DFT results

We ran HSE12s on Nb3B4 (space group Immm) and found that its mean atomic volume is 10.3 Å3/atom. In the lab, it shows a volume of 10.97 Å³/atom (diffraction).

When zinc-blende indium(III) phosphide (-2.25% (110) biaxial strain) is calculated with r2SCAN, the mean atomic volume is 25.0 Å3/atom. In experiments on unstrained InP (F-43m), the volume is 25.41 Å³/atom (diffraction).

We ran PBEsol on KRb3Sr4Bi4 (space group I4mm, #107) (+2.4% (001) biaxial strain) and found that its mean atomic volume is 47.1 Å3/atom.

We ran PBEsol on Zn2Mg2SeTe3 (space group R3m, #160) and found that its mean atomic volume is 28.8 Å3/atom.

We ran WC on ZrNbCN (space group P4/mmm, #123) and found that its mean atomic volume is 11.5 Å3/atom.

When Al4NAs2P (space group I-4, #82) is calculated with LDA, the mean atomic volume is 17.9 Å3/atom.

When MgZn3Se3Te (space group P3m1, #156) is calculated with HSE06, the mean atomic volume is 25.4 Å3/atom.

We ran HSE06 on Ni2SnSb (space group P-6m2, #187) and found that its mean atomic volume is 16.8 Å3/atom.

We ran optB86b-vdW on ZrVSn (space group I4/mmm, #139) and found that its mean atomic volume is 19.4 Å3/atom.

We ran PBEsol on BaGeO (space group R-3m, #166) and found that its mean atomic volume is 24.5 Å3/atom.

When zinc orthosilicate phase II (pressurized to 3 GPa) is calculated with r2SCAN, the mean atomic volume is 11.1 Å3/atom. Experiment gives Zn2SiO4 (R-3) at ambient pressure a volume of 12.42 Å³/atom (diffraction).

When In8As7Sb (space group P-4m2, #115) is calculated with LDA, the mean atomic volume is 28.2 Å3/atom.

We ran PET-OMAD-S (machine-learned potential) on SnGe3Si6 (space group Imm2, #44) and found that its mean atomic volume is 22.0 Å3/atom.

When CdS (space group R3m) (+1.5% biaxial strain in the (0001) plane) is calculated with Stillinger-Weber (force field), the mean atomic volume is 25.4 Å3/atom. Measurements on unstrained CdS (F-43m) find a volume of 24.81 Å³/atom (diffraction).

We ran rev-vdW-DF2 on BaPdInSn (space group R3m, #160) and found that its mean atomic volume is 30.1 Å3/atom.

When ZrNbB4 (space group Immm, #71) is calculated with PBEsol, the mean atomic volume is 9.6 Å3/atom.